Simulation summary

Within HSE12+SOC, In3AlSbP3 [Pmm2] is found to have a computed electronic band gap of 1.39 eV.
rock-salt potassium chloride was studied in PBEsol, where its computed electronic band gap equals 5.11 eV. When KCl (Fm-3m) is measured, the band gap is 8.4 eV (direct).
Sc2Se [P4/nmm, tetragonal] was studied in HSE03, where its computed electronic band gap equals 0.00 eV.
Within MS1, HfZrS2Se2 [P2/m, monoclinic] is found to have a computed electronic band gap of 0.74 eV.
Within r2SCAN+rVV10, NiPt2Pd [P4/mmm] is found to have a computed electronic band gap of 0.00 eV.
In2BiSbS2 [Cm, monoclinic] (uniaxially strained by -1% along [010]) was studied in HSE06+D3(BJ), where its computed electronic band gap equals 1.25 eV.
Within LDA, BaMgPdCd [R3m] is found to have a computed electronic band gap of 0.00 eV.
SnLa2TiO6 [P2_1/c, monoclinic] was studied in HSE06, where its computed electronic band gap equals 2.00 eV.
Within PBEsol+DMFT, ZrRuRhGa [F-43m, cubic] is found to have a computed electronic band gap of 0.00 eV.
AgMnO2 [C2/m, monoclinic] (+2% (100) biaxial strain, out-of-plane dimension fixed) was studied in HSE06 (remark: not the ground state), where its computed electronic band gap equals 1.82 eV. In experiments on unstrained AgMnO2 (C2/m), the band gap is 1.43 eV (powder, indirect optical transition).
Within PBEsol+U+D4, Hg3Se2Te [P3m1, trigonal] is found to have a computed electronic band gap of 0.00 eV.
Within rVV10, Zr2Ti2GeSi [P4mm, tetragonal] is found to have a computed electronic band gap of 0.00 eV.
Within GW (G0W0@PBEsol), Sc2InGaO6 [P-3m1, trigonal] (pressure: 1.5 GPa) is found to have a computed electronic band gap of 3.63 eV.
tantala [C2/m, monoclinic] (pressure: 9 GPa) was studied in HSE06, where its computed electronic band gap equals 3.66 eV. Measurements on Ta2O5 (phase not stated) find a band gap of 4.0 eV (n-type).
Within HSE06, Ga2AlBAs4 [P3m1, trigonal] (fixed Ga2AlBP4 cell) is found to have a computed electronic band gap of 0.91 eV.
KTlAu4Nb2S8 [Pm, monoclinic] was studied in vdW-DF-C09, where its computed electronic band gap equals 1.35 eV.
Within HSE06, NaFeSe3 [R-3, rhombohedral] is found to have a computed electronic band gap of 0.00 eV.
Within r²SCAN, SrPb4Se2S3 [Immm, orthorhombic] is found to have a computed electronic band gap of 1.24 eV.
Au2InBS4 [I-4, tetragonal] was studied in PBEsol+D3(BJ), where its computed electronic band gap equals 0.00 eV.
YScCu6 [P4/mmm] (on the lattice of YScZn6) was studied in HSE06, where its computed electronic band gap equals 0.00 eV.
BaNi2Ge2O7 [I4/mmm, tetragonal] was studied in HSE06 (remark: not the ground state), where its computed electronic band gap equals 1.84 eV.
Ti3NbC2N2 [Cmmm, orthorhombic] was studied in HISS, where its computed electronic band gap equals 0.00 eV.
Within r²SCAN, ScYTa2O8 [P2] is found to have a computed electronic band gap of 4.71 eV.
YCuMg5 [P4/mmm, tetragonal] was studied in HSE06, where its computed electronic band gap equals 0.00 eV.